Au2Pd2SnSb in R3m, on the lattice of Au2In2SnSb / DFT-HSE06 / density of states within about 0.2 eV of the Fermi level 0.389 states/eV per atom
MnP-type palladium monosilicide in Pnma, No. 62, -1.2% biaxial strain in the (100) plane / DFT-HSE06 / volume 14.4 Å³ per atom [measured: unstrained PdSi (Pnma): volume = 14.65 Å³/atom (diffraction)]
Cu₂TiY in P4/mmm, No. 123 / HSE12s / theoretical band gap 0.00 eV
Zn₃Mg₂STe₄ in R3m, No. 160, +0.5% biaxial strain in the (11-20) plane / DFT-r2SCAN / static permittivity 9.2
In₂Sc₃GdN₆ in P3m1, No. 156 / PET-OMat-S (machine-learned potential) / elastic constant C44 95.61 GPa / Poisson's ratio (Hill average) 0.241 / longitudinal speed of sound in a polycrystal 6.907 km/s / transverse speed of sound in a polycrystal 4.037 km/s / elastic Debye temperature 572.0 K
B₆P₂AsSb₃ in P3m1, No. 156, -2.4% biaxial strain in the (10-10) plane / DFT-PBEsol / volume 14.4 Å³ per atom
Ni₂Co₂AsP in Imma, No. 74 / DFT-PBEsol (remark: doubtful: the cell and its end members may not have kept one structure) / energy of mixing from CoNiP and CoNiAs in the P4/nmm structure 12.82 meV/atom
In₃P₂As in Pmm2, No. 25 / DFT-HSE06 / theoretical smallest direct gap 1.046 eV
InAg₄Y₃S₈ in C2/m, No. 12 / MACE-MPA-0 (machine-learned potential) / bulk modulus 49 GPa
InS (indium monosulfide) in R-3m, No. 166, -3% biaxial strain in the (0001) plane, other dimensions held / B1WC / theoretical smallest direct gap 2.076 eV [measured: unstrained InS (orthorhombic, Pnnm): smallest direct gap = 2.58 eV (single crystal, 10 K, optical absorption)]
In₂PAs in P3m1, No. 156 / DFT-HSE06 / theoretical band gap 0.82 eV
Ru₂LaSi₂N in I4/mmm, No. 139, -1.5% uniaxial strain along [110] / DFT-HSE06 / density of states within about 0.2 eV of the Fermi level 0.146 states/eV per atom / energy relative to the unstrained cell 2.551 meV/atom / uniaxial stress, positive in tension -3.356 GPa